{"formula": "BaRuN3", "sg": "C2/m", "xc": "PET-OMAD-S (machine-learned potential)", "ΔEf [eV per atom]": -0.29}
{"formula": "Ti3Nb4N7", "sg": "R-3m", "case": "external pressure of 6 GPa", "xc": "r²SCAN", "volume [Å3/atom]": 10.0}
{"formula": "Cu2ZnGeSe4", "sg": "Pmn2_1", "measured": "Cu2ZnGeSe4 (I-4): band gap 1.38 eV (powder, diffuse reflectance)", "xc": "SOGGA11-X", "calculated Eg (direct) [eV]": 2.798, "median of the energy distribution of optical transitions [eV]": 7.451}
{"formula": "Tl8Al", "sg": "I4/mmm", "case": "fixed In8Al cell", "xc": "PET-OMat-S (machine-learned potential)", "C11 [GPa]": 55.83, "C12 [GPa]": 37.63, "C13 [GPa]": 50.77, "C33 [GPa]": 54.80, "C44 [GPa]": 9.27}
{"formula": "Ca2Al2SiGeO8F2", "sg": "C2", "xc": "HSE", "volume [Å3/atom]": 11.1}
{"formula": "Ge3Cl8", "sg": "F-43c", "xc": "M05", "calculated energy band gap [eV]": 5.38}
{"formula": "La4SeS3O4", "sg": "Cm", "xc": "GGA-PBEsol", "volume [Å3/atom]": 19.2}
{"formula": "SrAu2SnSe4", "sg": "I222", "case": "external pressure of 2 GPa", "xc": "r²SCAN", "lattice parameter a [Å]": 6.785, "b-axis lattice constant [Å]": 7.773, "length of lattice vector c [Å]": 8.161, "ρ_calc [g/cm³]": 7.069, "mean NN distance [Å]": 2.544, "smallest first-neighbour distance of strontium [Å]": 3.163}
{"formula": "HfTa2Fe3", "sg": "P4/mmm", "case": "fixed NbTa2Fe3 cell", "xc": "PET-OMat-S (machine-learned potential)", "C44 [GPa]": 66.07, "VRH Poisson's ratio": 0.346, "longitudinal sound velocity vl (polycrystalline) [km s⁻¹]": 4.679, "polycrystalline shear wave velocity [km s⁻¹]": 2.269, "Debye temperature ΘD from the average sound velocity [K]": 311.8}
{"formula": "In2Al2STe3", "sg": "P3m1", "case": "-1% biaxial strain in the (0001) plane", "xc": "HSE06+D3", "average electron effective mass [m0]": 0.23}
{"formula": "Fe4CoSn2", "sg": "R-3m", "xc": "SevenNet-0 (machine-learned potential)", "volume [Å3/atom]": 14.0}
{"formula": "ScIn2YN4", "sg": "Pmm2", "xc": "GGA-PBEsol", "lowest zone-center optical phonon frequency (negative if imaginary) [cm⁻¹]": 87.05, "mean electronic dielectric constant ε∞": 7.073, "orientationally averaged refractive index in the long-wavelength limit": 2.660}
{"formula": "Rb2InBiI6", "sg": "Fm-3m", "xc": "GW (G₀W₀@r2SCAN)", "calculated Eg (direct) [eV]": 1.121, "median of the energy distribution of optical transitions [eV]": 3.023}
{"formula": "Pd3FePt4", "sg": "P4/mmm", "xc": "OFR2", "near-Fermi-level density of states (DOS, window half-width ≈ 0.2 eV) [states/eV per atom]": 1.372, "electron spin polarization in an energy window around EF [%]": -2.87, "highest spin moment of any atom [μB]": 3.106}
{"formula": "CdMn2Rh3", "sg": "P4/mmm", "xc": "PET-OMat-S (machine-learned potential)", "Hill shear modulus [GPa]": 62.34, "Hill Young's modulus EH [GPa]": 163.8, "C11 [GPa]": 210.4, "C12 [GPa]": 109.7, "C13 [GPa]": 122.4, "C33 [GPa]": 189.4}
{"formula": "Mg2CdPbSeTe3", "sg": "Pm", "xc": "HSE", "calculated Eg (direct) [eV]": 2.316, "hole effective mass (harmonic mean over directions) [m0]": 0.621}
{"formula": "CoAg2Sb8", "sg": "P-1", "xc": "GGA-PBEsol", "volume [Å3/atom]": 24.1}
{"formula": "Mg2TaN3", "sg": "C2/c", "case": "uniaxial strain ε = +0.75% along [010]", "xc": "DD-RSH-CAM", "calculated energy band gap [eV]": 3.05}
{"formula": "CSe2", "sg": "P4_2/mnm", "case": "external pressure of 1 GPa", "xc": "r2SCAN+D3(BJ)", "volume [Å3/atom]": 27.1}
{"formula": "Ti5Co7", "sg": "P-3m1", "xc": "EAM (force field)", "bulk elastic modulus [GPa]": 147}
{"formula": "MgPb3Se2Te2", "sg": "Cmmm", "xc": "GGA-PBEsol", "ΔEf [eV per atom]": -0.55}
{"formula": "Ca4Ti3O10", "sg": "I4/mmm", "case": "fixed Ca4Zr3O10 cell", "xc": "r²SCAN", "calculated energy band gap [eV]": 1.94}
{"formula": "YTiNi", "sg": "Pnma", "xc": "SevenNet-l3i5 (machine-learned potential)", "remark": "doubtful: it relaxed to a cell whose proportions differ from the given one's by over 8%", "volume [Å3/atom]": 19.4}
{"formula": "Al4P3As", "sg": "R3m", "case": "fixed Ga4P3As cell", "xc": "r²SCAN", "hole effective mass (harmonic mean over directions) [m0]": 0.365}
{"formula": "Fe7Al2", "sg": "P-3m1", "xc": "r²SCAN", "magnetization M [Bohr magnetons per atom]": 1.91}
{"formula": "Pb2CdS3", "sg": "I4/mmm", "case": "under biaxial strain of +1.5% in the (110) plane, other dimensions fixed", "xc": "HSE", "calculated energy band gap [eV]": 0.96}
{"formula": "AlGaN2", "sg": "P3m1", "xc": "HSE06@PBE", "calculated energy band gap [eV]": 4.10}
{"formula": "V2IrNi2Si4", "sg": "P3m1", "case": "uniaxial strain ε = -1% along [0001]", "xc": "PBEsol+DMFT", "largest screened d-shell local moment in the paramagnetic phase [μB]": 0.771, "largest instantaneous d-shell magnetic moment [μB]": 2.083, "mass enhancement m*/m": 1.607}
{"formula": "YSO", "sg": "P1", "case": "64% unlike-species pairs, Cm ordering", "xc": "HISS", "calculated energy band gap [eV]": 4.08}
{"formula": "TbMnSb2", "sg": "P4/nmm", "case": "(001)-plane biaxial strain: +1.2%", "xc": "GGA-PBEsol", "near-Fermi-level density of states (DOS, window half-width ≈ 0.2 eV) [states/eV per atom]": 2.270, "electron spin polarization in an energy window around EF [%]": -63.98, "highest spin moment of any atom [μB]": 5.800, "strain energy [meV/atom]": 2.544, "half-trace of the in-plane stress tensor (compression negative) [GPa]": 1.528}
{"formula": "CaTiRhP2", "sg": "I-4m2", "case": "fixed CaMnRhP2 cell", "xc": "r²SCAN", "near-Fermi-level density of states (DOS, window half-width ≈ 0.2 eV) [states/eV per atom]": 0.849}
{"formula": "Cd3SnSe3Te", "sg": "Amm2", "case": "fixed Pb3SnSe3Te cell", "xc": "r²SCAN", "mean NN distance [Å]": 2.773, "average Cd-site bond length (6 nearest neighbors) [Å]": 3.142}